{"formula": "WSSe", "sg": "P-3m1", "case": "sheet, 4 layers", "xc": "PET-OMat-S+D3(BJ) (machine-learned potential)", "cleaving energy [J m-2]": 0.6}
{"formula": "SnCa2Ge2", "sg": "P4/mbm, No. 127", "case": "V_Ca^× defect, relative to the pure elements, supercell of 30 atoms", "xc": "r2SCAN", "formation energy E_f [eV]": 3.1}
{"formula": "M'-YTaO4", "sg": "P2/c", "case": "(010) surface, 10.8 Å film", "xc": "PBEsol", "valence band maximum below the vacuum level [eV]": 7.6}
{"formula": "Al5Cu (100) surface", "sg": "Cmmm, No. 65", "case": "7.9 Å slab", "xc": "LDA", "work function φ [eV]": 4.3}
{"formula": "zinc-blende aluminum monophosphide (110) surface", "sg": "F-43m, No. 216", "case": "9.7 Å slab", "xc": "PBEsol", "mean nearest-neighbor separation [angstrom]": 2.343, "extent of the slab's atomic coordinates along the surface normal [angstrom]": 8.101, "shortest interatomic distance [angstrom]": 2.320}
{"formula": "ordered W0.5Mo0.5SSe", "sg": "Pm, No. 6", "case": "2D sheet, 2 ML", "xc": "PBE+rVV10L", "calculated band gap [eV]": 1.3, "lab value": "W0.5Mo0.5SSe (alloy, P63/mmc): optical gap = 1.74 eV (nanostructure, UV-Vis absorbance)"}
{"formula": "HfTaC2", "sg": "R-3m", "case": "(10-10) surface, 5.5 Å film", "xc": "PBEsol", "surface energy per unit area [J m-2]": 4.0}
{"formula": "AlSe", "sg": "C2/m", "case": "sheet, 2 layers", "xc": "r2SCAN", "valence band maximum below the vacuum level [eV]": 5.2}
{"formula": "ordered Na2AuSb0.5As0.5", "sg": "Amm2, No. 38", "xc": "PBE", "mean separation ⟨d⟩ between arsenic and its 2 closest neighbors [angstrom]": 2.528}
{"formula": "Si5C (100) surface", "sg": "I-4m2, No. 119", "case": "3.6 Å film with H-terminated surfaces", "xc": "r2SCAN+rVV10", "surface energy γ relative to the bulk crystal and gas-phase H2 [J m-2]": -0.088}
{"formula": "NbWMo2S8", "sg": "P3m1", "case": "neutral S vacancy (site 4 of 8), 36-atom cell", "xc": "PBE+D3(BJ)", "average DOS within approximately ±0.4 eV of the Fermi level [states/eV per atom]": 0.212}
{"formula": "titanium(IV) oxide-II (001) surface", "sg": "Pbcn, No. 60", "case": "9.8 Å slab", "xc": "PBEsol", "surface energy per unit area [J m-2]": 1.2, "lab value": "TiO2 (rutile, P42/mnm): mean surface energy = 2.2 J/m² (surface enthalpy)"}
{"formula": "NiPdSi2", "sg": "Pmn21, No. 31", "xc": "LDA", "average DOS within approximately ±0.2 eV of the Fermi level [states/eV per atom]": 0.307}
{"formula": "Sr2ZrRuO6", "sg": "I4/m", "xc": "PBEsol", "average DOS within approximately ±0.4 eV of the Fermi level [states/eV per atom]": 0.295, "spin polarisation of the electronic states near the Fermi level [%]": -59.87, "highest spin moment of any atom [μB]": 1.388}
{"formula": "Cu3KS2", "sg": "C2/m, No. 12", "xc": "PBEsol", "a [angstrom]": 14.37, "b lattice parameter [angstrom]": 3.828, "cell parameter along the c axis [angstrom]": 8.157, "volumetric mass density [g/cm3]": 4.727, "mean nearest-neighbor separation [angstrom]": 2.401, "cell angle beta (conventional cell) [°]": 113.0, "lab value": "a = 14.773, b = 3.946, c = 8.182 Å (single crystal, X-ray diffraction, on the paper's own axes), density = 4.46 g/cm³ (CsAg3S2 type, X-ray density, X-ray diffraction)"}
{"formula": "Pd12Th3Hf", "sg": "P-3m1, No. 164", "case": "H_i^× defect, supercell of 32 atoms", "xc": "r2SCAN", "maximum host-atom displacement [angstrom]": 0.078}
{"formula": "Zn3S2Se", "sg": "P3m1, No. 156", "case": "In_Zn defect (site 6 of 6), site fraction 1/18", "xc": "PBEsol", "remark": "doubtful: the cell isn't fully relaxed", "ΔE_sub [eV]": 1.8}
{"formula": "FeScLa2O6 (11-20) surface", "sg": "P-6m2, No. 187", "case": "5.7 Å slab", "xc": "PBE", "remark": "not the ground state", "surface energy per unit area [J m-2]": 0.6}
{"formula": "Sc2Ge2S5", "case": "2D sheet", "xc": "WC", "electron affinity [eV]": 5.2}
{"formula": "SiGe", "sg": "P-6m2", "case": "Bi substituting for Ge, under +0.8% of biaxial strain in the (0001) plane, 1 in 18", "xc": "PBE", "remark": "doubtful: it includes the strain energy of another functional's geometry", "ΔE_sub [eV]": 1.5}
{"formula": "Ga2Al3As3Sb2", "sg": "R3m", "xc": "PBEsol", "enthalpy of formation [eV per atom]": -0.2}
{"formula": "ordered W0.5Mo0.5Si2", "sg": "P-1, No. 2", "xc": "PBE", "average DOS within approximately ±0.4 eV of the Fermi level [states/eV per atom]": 0.126}
{"formula": "Fe3Co2Ni", "sg": "Cmmm", "xc": "RPBE", "net spin moment [μB/atom]": 2.1}
{"formula": "Cu3Ni (110) surface", "sg": "Pmmm, No. 47", "case": "4.1 Å slab", "xc": "PBEsol", "remark": "doubtful", "average DOS within approximately ±0.2 eV of the Fermi level [states/eV per atom]": 0.695}